Calculated properties

FeAlSn in No. 107, (001) in-plane biaxial strain of +0.75% by SOGGA11 => volume 17 Å³ per atom
GaSbO₄ (gallium antimonate) in No. 12 by PET-OMat-S (machine-learned potential) (remark: without LO-TO splitting) => top optical phonon 869 cm⁻¹
Be2SnGeAs4 in I-4 by MACE-MPA-0 (machine-learned potential) => lowest optical phonon at the zone centre (negative if imaginary) 85.93 cm⁻¹
PrRhNiGeSb in No. 129 by GGA-PBEsol => density 9.125 g/cm³, mean distance to the nearest neighbour 2.591 Å, lattice constant a 4.228 Å, lattice constant c 10.12 Å, mean distance from the Ge site to its 4 nearest neighbours 2.372 Å
CdZnSeTe in No. 160 by HSE => volume 29 Å³ per atom
Mg3ZnGe2Si2O12 in P1 by SevenNet-l3i5+D3(BJ) (machine-learned potential) => energy of formation -2.4 eV per atom
AgH4WNO4 in I-4 by r2SCAN+D3(BJ) => onset of strong absorption (10 per μm) 4.756 eV, reflectance at 589 nm 8.964 %, refractive index at 589 nm 1.855, extinction coefficient at 589 nm 0.000, refractive index at 193 nm 2.189, extinction coefficient at 193 nm 0.704
ZnTaNi₂ in No. 123 by HSE (remark: without LO-TO splitting) => top optical phonon 242 cm⁻¹
V₃Pb in No. 63 by r2SCAN+rVV10 => volume 16 Å³ per atom [measured: V3Pb (Pm-3n): volume 15.04 Å³/atom (diffraction)]
RuNi2Ga in P4/mmm, on the lattice of FeNi2Ga by LDA (remark: doubtful) => net moment 0.0 μB per atom
LaLi₂Au₃ in No. 123 by HSE (remark: doubtful: it includes the strain energy of another functional's geometry) => energy of formation -0.6 eV per atom
TaMo₂Se₄Te₂ in No. 156 by vdW-DF => density of states within about 0.2 eV of the Fermi level 0.525 states/eV per atom
In₄Al₂Sb₃As₃ in No. 115, (001) in-plane biaxial strain of +2.4% by TASK => onset of strong absorption (10 per μm) 2.100 eV, reflectance at 589 nm 32.01 %, refractive index at 193 nm 1.358, extinction coefficient at 193 nm 2.415
Cs₂PtBi₂ in No. 63 by MACE-MPA-0 (machine-learned potential) => bulk modulus 17 GPa
LaNbS4 in I41/a by LDA => volume 23 Å³ per atom
MoSe₂ (molybdenum diselenide) in No. 12 by r2SCAN+rVV10 => energy of formation -0.6 eV per atom [measured: MoSe2 (P63/mmc): formation enthalpy -234.2 kJ/mol (powder, 298.15 K, fluorine-combustion calorimetry)]